First-principles data

r²SCAN+rVV10 gives NbNCl₂ (C2/m) a formation energy of -1.41 eV per atom.
r2SCAN predicts that Ag₂O₃ (silver(III) oxide) (Fdd2) has a formation energy of -0.04 eV per atom. In the lab, it shows a formation enthalpy of 33.9 kJ/mol, or 0.0703 eV/atom (298 K).
r²SCANh predicts that Lu₃GeNb₃WO₁₆ (P1) has a formation energy of -3.02 eV per atom.
HSE06 gives CaSnO3 (R-3) a formation energy of -2.30 eV per atom.
r2SCAN predicts that TaLa₃N₄ (C2/m) has a formation energy of -1.44 eV per atom.
r²SCAN+rVV10 gives BiInS3 (Pnma) a formation energy of -0.59 eV per atom.
r2SCAN predicts that AuBaSi (P6₃/mmc) has a formation energy of -0.66 eV per atom.
r2SCAN gives RhNaSi (P4/nmm) a formation energy of -0.60 eV per atom.
r2SCAN gives Re₃RuNi₂O₁₁F (Pmma) a formation energy of -1.56 eV per atom.
r2SCAN gives Ta₁₂Sb₃Se₂ (Cmmm) a formation energy of -0.14 eV per atom.
r²SCAN+D4 predicts that UO₂(SeO₄) (uranyl selenate) (P2₁/c) has a formation energy of -1.97 eV per atom. In the lab, UO2(SeO4) (α) shows a formation enthalpy of -1539.3 kJ/mol (single crystal, 298.15 K, solution calorimetry).
PBEsol predicts that Cr₂TaTiC₃ (Cm) has a formation energy of -0.54 eV per atom.
r2SCAN gives YZrFe6B4 (Pmmm) a formation energy of -0.26 eV per atom.
HSE06 gives Zn₃La₃SbAs₂O₃ (C2/m) a formation energy of -1.92 eV per atom.
r2SCAN predicts that BiSc₂Sb (R3̄m) has a formation energy of -0.98 eV per atom.
r2SCAN predicts that CdBa₂As₂ (Pmmn) has a formation energy of -1.13 eV per atom.
r2SCAN predicts that CsCuP2S6 (I4/mcm) has a formation energy of -0.52 eV per atom.
r²SCANh gives SnIn₂Te (I4̄2d) a formation energy of -0.26 eV per atom.
r2SCAN gives Ti₈Au₂N₉ (P3̄m1) a formation energy of -1.59 eV per atom.
r²SCAN+rVV10 predicts that InBeCd₂MgLiS₆ (P2/m) has a formation energy of -1.01 eV per atom.
r2SCAN predicts that BeSiN2 (Pna21) has a formation energy of -1.37 eV per atom.
r2SCAN gives rocksalt tin telluride (Fm3̄m) a formation energy of -0.26 eV per atom. When it is measured, the formation enthalpy is -61.1 kJ/mol (cubic).
r2SCAN predicts that HfTh₂Sc₁₅Ca₆O₃₂ (Pm) has a formation energy of -3.60 eV per atom.
r²SCAN+rVV10 gives HfNi8InGa6 (Pm-3m) a formation energy of -0.34 eV per atom.
r²SCAN+rVV10 predicts that Si (silicon) (P4₁2₁2) has a formation energy of 0.05 eV per atom.
r2SCAN gives polar orthorhombic zirconia a formation energy of -3.73 eV per atom. In the lab, ZrO2 (P21/c) shows a formation enthalpy of -1101 kJ/mol (at 298.15 K).
r²SCAN+rVV10 gives BaAc3SbTe3 (P4/mmm) a formation energy of -1.80 eV per atom.
r2SCAN gives WMoO6 (P3) a formation energy of -2.18 eV per atom.
r2SCAN predicts that Lu2YN3 (P-3m1) has a formation energy of -2.02 eV per atom.
r2SCAN predicts that TaIr₂O₆ (P4₂/mnm) has a formation energy of -1.67 eV per atom.
r2SCAN gives Nb₄Ra₂O₇ (I4/mmm) a formation energy of -2.63 eV per atom.
r2SCAN predicts that CoTbSi₃ (I4mm) has a formation energy of -0.64 eV per atom.